Calculated properties

| crystal | theory | elastic tensor component C44 [GPa] | polycrystalline Poisson's ratio ν (Hill average) | polycrystalline P-wave velocity [km s⁻¹] | isotropic aggregate VS [km s⁻¹] | elastic-constant Debye temperature TD [K] | measured |
|---|---|---|---|---|---|---|---|
| ilmenite-type MgTiO3 | DFT (PBEsol) | 80.26 | 0.281 | 8.633 | 4.768 | 729.0 | longitudinal speed of sound = 8.38 km/s (ilmenite structure, polycrystal), transverse speed of sound = 4.49 km/s (ilmenite structure, polycrystal), Debye temperature = 687 K (from elastic constants, from the density and sound velocities measured by Liebermann) |